First-principles data

* TaRh2Zn (No. 47): PBEsol+DMFT largest long-lived d-shell local moment in the paramagnetic state 0.045 μB, largest instantaneous d-shell magnetic moment 1.193 μB, effective mass enhancement 1.058
* Hf4Nb4MgIn (No. 65): r²SCAN mass density 10.01 g/cc, average nearest-neighbor distance ⟨d_NN⟩ 2.925 Å, length of lattice vector a 4.790 Å, b-axis lattice constant 17.71 Å, c lattice constant 4.790 Å, avg. NN distance at the Mg site (8 neighbors) 3.100 Å
* Mg4SSe3 (Pmmm): r²SCAN computed direct gap E_g,dir 2.571 eV
* scheelite-type yttrium orthovanadate, (100) in-plane biaxial strain of -3%: DD-RSH-CAM computed direct gap E_g,dir 5.629 eV [measured: unstrained YVO4 (I41/amd): band gap = 3.78 eV (optical absorption)]
* Ga5Al3Sb4As4 (No. 38), uniaxially strained by +3% along [100], zero transverse strain: PBEsol (remark: without LO-TO splitting) highest Γ-point phonon frequency 327 cm⁻¹
* rock-salt PbSe (Fm-3m), -2.4% biaxial strain in the (110) plane: PET-OMAD-S (machine-learned potential) softest optical mode frequency at q = 0 (negative if unstable) 44.97 cm⁻¹
* B19 WIr (No. 51), (100) in-plane biaxial strain of +0.75%: WC D(E) averaged from about 0.2 eV below to about 0.2 eV above E_F 0.632 states/eV per atom, ⟨v_F⟩ 5.666 10⁵ m/s
* Zn2PCl2 (No. 12): WC formation energy from the elements -0.69 eV/atom
* Cs2Ag2ZrS3Se (P1): PBEsol (remark: doubtful) effective mass of electrons 0.35 m0
* LaNi2PO (No. 63): LDA formation energy from the elements -1.60 eV/atom
* Ga2GeSe (No. 122): HSEsol+SOC maximum phonon frequency at Γ (simulation cell) 303.9 cm⁻¹
* PtSSe (No. 156): optB86b-vdW D(E) averaged from about 0.4 eV below to about 0.4 eV above E_F 0.237 states/eV per atom